First-principles data

formula & space group & case & theory & remark & result & measured \\
\hline
ordered Hf$_{0.5}$Ti$_{0.5}$Si & Cmmm & - & DFT-r2SCAN & doubtful & Fermi-surface average of v$_{F}$ 4.283 10⁵ m/s & - \\
B2 AuZn & Pm-3m & - & WC & doubtful & Fermi-surface average of v$_{F}$ 15.18 10⁵ m/s & - \\
YbGeP$_{2}$ & P3m1 & in the EuGeP$_{2}$ lattice & DFT-r2SCAN & - & Fermi-surface average of v$_{F}$ 1.955 10⁵ m/s & - \\
L12 Ag$_{3}$In & - & - & DFT-PBEsol & - & Fermi-surface average of v$_{F}$ 12.21 10⁵ m/s; G$_{Hill}$ 26.93 GPa; VRH Young's modulus 74.35 GPa; elastic tensor component C$_{11}$ 119.5 GPa; elastic tensor component C$_{12}$ 95.50 GPa; elastic tensor component C$_{44}$ 45.88 GPa & Ag3In (alloy, P63/mmc): Young's modulus = 82.3 GPa (303 K, nanoindentation) \\
ZrSe2 & Fm-3m & - & PBE+D3(BJ) & - & Fermi-surface average of v$_{F}$ 3.349 10⁵ m/s; energy per atom referenced to the P42/nmc structure 56.40 meV/atom & - \\
CoAg & Pm$\bar{3}$m & - & DFT-PBEsol & doubtful & Fermi-surface average of v$_{F}$ 3.027 10⁵ m/s & - \\
ZrMoN$_{2}$ & P$\bar{3}$m1 & under biaxial strain of +3% in the (11$\bar{2}$0) plane, other dimensions fixed & DFT-PBE & doubtful & Fermi-surface average of v$_{F}$ 3.177 10⁵ m/s & - \\
Cu3Pt & Pm-3m & - & DFT-PBEsol & doubtful & Fermi-surface average of v$_{F}$ 6.007 10⁵ m/s & - \\
NiAs-type NiTe & P63/mmc & -1.5% biaxial strain in the (0001) plane, other dimensions held & DFT (LDA) & doubtful & Fermi-surface average of v$_{F}$ 4.928 10⁵ m/s & - \\
ZnAl & Fd$\bar{3}$m & in the LiAl lattice & rSCAN & - & Fermi-surface average of v$_{F}$ 13.67 10⁵ m/s & - \\
Mg$_{2}$CeLa & Fm$\bar{3}$m & ε$_{biax}$ = +1% in the (001) plane & DFT-PBEsol & - & Fermi-surface average of v$_{F}$ 1.114 10⁵ m/s; maximum spin magnetic moment on a single atom 0.799 μ_B; E$_{strained}$ − E$_{unstrained}$ 0.683 meV/atom; half-trace of the in-plane stress tensor (compression negative) 0.382 GPa & - \\
CaCuOSe & Pmmm & - & DFT (LDA) & - & Fermi-surface average of v$_{F}$ 5.297 10⁵ m/s & - \\